{"formula": "CsCl-type RuSi", "sg": "Pm-3m", "xc": "PBE", "remark": "doubtful", "density of states within about 0.2 eV of the Fermi level [states/eV per atom]": 0.140}
{"formula": "TaWMoAs3", "sg": "P3m1", "xc": "revTPSS", "density of states within about 0.2 eV of the Fermi level [states/eV per atom]": 0.496}
{"formula": "AlBNP", "sg": "Cm, monoclinic", "case": "-0.5% axial strain in the [001] direction", "xc": "PBEsol", "density of states within about 0.2 eV of the Fermi level [states/eV per atom]": 0.129, "energy relative to the unstrained cell [meV/atom]": 0.220, "uniaxial stress, positive in tension [GPa]": -1.095}
{"formula": "GeTaCSn", "sg": "P3m1", "xc": "PBEsol", "density of states within about 0.2 eV of the Fermi level [states/eV per atom]": 0.500, "mean Fermi velocity [10⁵ m/s]": 4.435}
{"formula": "Mo2Ga3", "sg": "P4/m, tetragonal", "case": "using the Ta2Ga3 cell parameters", "xc": "PBE", "density of states within about 0.2 eV of the Fermi level [states/eV per atom]": 0.883}
{"formula": "AlCu", "sg": "P6_3/mmc, hexagonal", "xc": "PW91", "density of states within about 0.2 eV of the Fermi level [states/eV per atom]": 0.434, "mean Fermi velocity [10⁵ m/s]": 9.494}
{"formula": "NbN", "sg": "Fm-3m", "xc": "PBEsol", "density of states within about 0.2 eV of the Fermi level [states/eV per atom]": 0.475, "shear modulus (Hill average) [GPa]": 149.3, "Young's modulus (Hill average) [GPa]": 390.0, "elastic constant C11 [GPa]": 728.6, "elastic constant C12 [GPa]": 139.5, "elastic constant C44 [GPa]": 91.19, "measured": "shear modulus = 165 GPa (Voigt average of elastic constants measured by neutron scattering), Young's modulus = 360 GPa (cubic, 298 K), C11 = 608 GPa (295 K, neutron scattering), C12 = 134 GPa (295 K, neutron scattering), C44 = 117 GPa (295 K, neutron scattering)"}
{"formula": "CrMoC2", "sg": "R-3m, rhombohedral", "case": "P = 9 GPa", "xc": "PBE", "density of states within about 0.2 eV of the Fermi level [states/eV per atom]": 0.516, "mean Fermi velocity [10⁵ m/s]": 3.744, "spin polarisation near the Fermi level [%]": 27.94, "largest spin moment on one atom [μB]": 1.750}
{"formula": "Fe4Co5Pt", "sg": "Cmmm, orthorhombic", "xc": "LDA", "remark": "doubtful", "density of states within about 0.2 eV of the Fermi level [states/eV per atom]": 2.133, "spin polarisation near the Fermi level [%]": -1.00, "largest spin moment on one atom [μB]": 2.479}
{"formula": "ZrHg3", "sg": "Pm-3m, cubic", "xc": "vdW-DF-cx", "density of states within about 0.2 eV of the Fermi level [states/eV per atom]": 0.856}
{"formula": "TaSnS4", "sg": "P-6m2, hexagonal", "xc": "PW91", "density of states within about 0.2 eV of the Fermi level [states/eV per atom]": 0.466}
{"formula": "Hf3CoRu2B3", "sg": "Amm2, orthorhombic", "case": "+1% (100) biaxial strain", "xc": "PBE", "remark": "doubtful: the average over energy may be far from the value at the Fermi level itself, and can even change the other way", "density of states within about 0.2 eV of the Fermi level [states/eV per atom]": 0.237}
{"formula": "CsB2C6", "sg": "Amm2, orthorhombic", "case": "+1.6% axial strain in the [010] direction", "xc": "r2SCAN", "remark": "doubtful: the k-mesh, or the interpolation on it, may be too coarse", "density of states within about 0.2 eV of the Fermi level [states/eV per atom]": 0.221}
{"formula": "Ba2BiNbO6", "sg": "P4/mmm, tetragonal", "xc": "PBEsol", "density of states within about 0.2 eV of the Fermi level [states/eV per atom]": 0.108}
{"formula": "Sr2TiRuO6", "sg": "P4/mmm, tetragonal", "case": "[100]–[001] shear strain: +1.5%", "xc": "LDA", "density of states within about 0.2 eV of the Fermi level [states/eV per atom]": 0.389, "largest spin moment on one atom [μB]": 0.001}
{"formula": "Fe3MnPtNi", "sg": "P3m1, trigonal", "xc": "LDA", "density of states within about 0.2 eV of the Fermi level [states/eV per atom]": 1.210, "largest spin moment on one atom [μB]": 2.325}
{"formula": "Ag", "sg": "Fm-3m, cubic", "case": "P = 9 GPa", "xc": "PW91", "density of states within about 0.2 eV of the Fermi level [states/eV per atom]": 0.246, "mean Fermi velocity [10⁵ m/s]": 14.82}
{"formula": "Fe2PdNi", "sg": "P4/mmm, tetragonal", "xc": "revTPSS", "density of states within about 0.2 eV of the Fermi level [states/eV per atom]": 0.596, "spin polarisation near the Fermi level [%]": -49.35, "largest spin moment on one atom [μB]": 2.787}
{"formula": "Pt2GeSi", "sg": "Pmc2_1, orthorhombic", "case": "[100]–[001] shear strain: +1.5%", "xc": "PBE", "density of states within about 0.2 eV of the Fermi level [states/eV per atom]": 0.247, "energy relative to the unstrained cell [meV/atom]": 0.556, "shear stress [GPa]": 0.743}
{"formula": "CuC2N2Te2", "sg": "C2/m", "xc": "r2SCAN+rVV10", "density of states within about 0.2 eV of the Fermi level [states/eV per atom]": 0.106}
{"formula": "Zr3TiN4", "sg": "R-3m, rhombohedral", "case": "[1-100]–[0001] shear strain: +1.8%", "xc": "PBE", "density of states within about 0.2 eV of the Fermi level [states/eV per atom]": 0.357, "energy relative to the unstrained cell [meV/atom]": 2.105, "shear stress [GPa]": 3.226}
{"formula": "Heusler TiCo2Mn", "sg": "Fm-3m", "xc": "PBE", "density of states within about 0.2 eV of the Fermi level [states/eV per atom]": 0.490, "mean Fermi velocity [10⁵ m/s]": 2.852, "shear modulus (Hill average) [GPa]": 80.03, "Young's modulus (Hill average) [GPa]": 207.7, "elastic constant C11 [GPa]": 241.0, "elastic constant C12 [GPa]": 135.6}
{"formula": "ScSb", "sg": "Fm-3m, cubic", "case": "using the ScAs cell parameters", "xc": "PBE", "density of states within about 0.2 eV of the Fermi level [states/eV per atom]": 0.179, "mean Fermi velocity [10⁵ m/s]": 7.927, "Drude plasma energy (mean over directions) [eV]": 3.684, "resistivity times mean free path, ρλ (mean over directions) [10⁻¹⁶ Ω m²]": 28.38}
{"formula": "Rb2PbCuBr6", "sg": "Fm-3m, cubic", "case": "using the Cs2PbCuBr6 cell parameters", "xc": "PBEsol", "remark": "doubtful", "density of states within about 0.2 eV of the Fermi level [states/eV per atom]": 0.210}